DFT results

Compound  Symmetry  Case  Method  Remark  Result  experiment
V₄CN₃  Pm3̄m, #221  -  LAK  -  density of states within about 0.2 eV of the Fermi level 0.728 states/eV per atom  -
CdMn₂Te₃  P3m1, #156  uniaxial strain ε = +2% along [0001]  MACE-MPA-0 (machine-learned potential)  -  volume 26.3 Å³/atom  -
ordered Ta₀.₂₅Nb₀.₇₅  Fm3̄m, #225  at the lattice parameters of TaW₃  r2SCAN  -  density of states within about 0.2 eV of the Fermi level 1.208 states/eV per atom; mean Fermi velocity 6.116 10⁵ m/s  -
PbSnSSe  Pmm2, #25  -1.5% (001) biaxial strain  PBE  -  lattice constant a 4.181 Å; lattice constant b 5.931 Å; lattice constant c 4.460 Å; density 6.559 g/cm³; mean distance to the nearest neighbour 2.860 Å; shortest distance from S to its first shell of neighbours 2.742 Å  -
Mn₂CoPdGe₂  P6̄m2, #187  -  MACE-MPA-0 (machine-learned potential)  without LO-TO splitting  highest zone-center phonon 264 cm-1  -
InGaPAs  R3m, #160  -1% (0001) biaxial strain  PET-OMat-S (machine-learned potential)  -  volume 24.8 Å³/atom  -
CuAl2-type FeSn₂  -  ferromagnetic (110) sheets with alternating magnetization  PBEsol  -  density of states within about 0.4 eV of the Fermi level 0.544 states/eV per atom; largest spin moment on one atom 1.658 μB; energy relative to the ferromagnetic start -32.96 meV per Fe atom  FeSn2 (tetragonal, I4/mcm): ordered moment = 1.6 μB (for Fe, neutron diffraction)
Hf₂Zr₃TiN₆  P3m1, #156  -  PET-OMAD-S (machine-learned potential)  -  volume 11.2 Å³/atom  -
wurtzite CdTe  P6₃mc, #186  -  r2SCAN  -  elastic constant C33 70.00 GPa; elastic constant C44 11.41 GPa; Poisson's ratio (Hill average) 0.348; longitudinal speed of sound in a polycrystal 3.226 km/s; transverse speed of sound in a polycrystal 1.557 km/s; elastic Debye temperature 158.8 K  CdTe (F-43m): Poisson's ratio = 0.4; CdTe (zinc blende, F-43m): Debye temperature = 163 K (from elastic constants); CdTe (zincblende, F-43m): longitudinal speed of sound = 3.4 km/s (300 K), transverse speed of sound = 1.7 km/s (300 K)
CaMgGe  F4̄3m, #216  -  PBE+D3  -  formation energy -0.55 eV/atom  -
Ga₃AsSb₂  I4̄m2, #119  -  r2SCAN  -  formation energy -0.27 eV/atom  -
Sr₂ZrTiO₆  P4mm, #99  -  GW (G₀W₀@PBE)  -  calculated band gap 3.58 eV  -
HfSiO₄  I4₁/amd, #141  -  PET-OMat-S (machine-learned potential)  -  volume 11.0 Å³/atom  volume = 10.73 Å³/atom (diffraction)
thortveitite-type Cd₂V₂O₇  -  -3.6% (001) biaxial strain  PBE  -  energy relative to the unstrained cell 10.39 meV/atom; mean in-plane stress, positive in tension -3.080 GPa  -
AuNi3In2  P-6m2  -  PBEsol  -  volume 16.3 Å³/atom  -
HfSnI₈  P2, #3  -  LDA  doubtful  hole mass (harmonic mean over directions) 0.604 m_e  -
SrTiGa₄  P6/mmm, #191  -  PBEsol  -  volume 20.2 Å³/atom  -
ordered ZrS₁.₇₅Se₀.₂₅  R3m, #160  -  PBE  -  formation energy -1.53 eV/atom  -
BaFe₂HfO₆  P4/mmm, #123  at the lattice parameters of BaAl₂HfO₆  PBE  -  magnetic moment 0.42 μB/atom  -
CoNi₃Si₈  P4/mmm, #123  -1% (001) biaxial strain  PBE  -  volume 13.1 Å³/atom  -
WS2  P63/mmc  +2.4% biaxial strain in the (0001) plane, other dimensions held  GFN1-xTB (tight binding)  -  calculated smallest direct gap 1.782 eV  WS2 (P63/mmc): smallest direct gap = 1.97 eV (roughly, as the A exciton's energy, at an unstated temperature, by spectroscopic ellipsometry, on exfoliated multilayer flakes)
Al₃As₂Sb  Cm, #8  -  HSE06@PBE  -  calculated smallest direct gap 1.703 eV  -
NbPt₂S₂Te₄  P3m1, #156  -  LDA  doubtful: it includes the strain energy of another functional's geometry  formation energy -0.48 eV/atom  -
ordered LuSb₀.₇₅P₀.₂₅  Pm3̄m, #221  -  PET-MAD-S 1.6 (machine-learned potential)  -  volume 25.8 Å³/atom  -
Hf₃TiVN₅  Imm2, #44  uniaxial strain ε = +1% along [010]  PET-MAD-S 1.6 (machine-learned potential)  -  volume 10.8 Å³/atom  -
h-BN  P6₃/mmc, #194  -  GW (G₀W₀@LDA)  -  calculated band gap 4.93 eV  band gap = 6.4 eV (hexagonal, approximate)
CoPdSi₂  P2₁, #4  (100)-plane biaxial strain: +3%, cell clamped out of plane  r2SCAN  -  density of states within about 0.2 eV of the Fermi level 0.435 states/eV per atom; energy relative to the unstrained cell 27.28 meV/atom; mean in-plane stress, positive in tension 10.88 GPa  -
Cs₂Sn₂Cl₃Br₃  Pmm2, #25  +2.4% (001) biaxial strain  PBEsol  -  electron effective mass 0.18 m_e  -
Zr2N2S  P-3m1  +2.4% biaxial strain in the (11-20) plane  r2SCAN  -  electron effective mass 0.43 m_e  -
Pb₂ZnSn₂Te₅  P4mm, #99  -  r2SCAN  -  volume 30.9 Å³/atom  -
NbS2  Pa-3  at 8 GPa  LDA  doubtful: it includes the strain energy of another functional's geometry  enthalpy relative to the trigonal prismatic (2H) structure 407.2 meV/atom  -
Ni₂Pd₂GeSi₃  Pm, #6  -  PET-OMat-S (machine-learned potential)  -  bulk modulus 143 GPa  -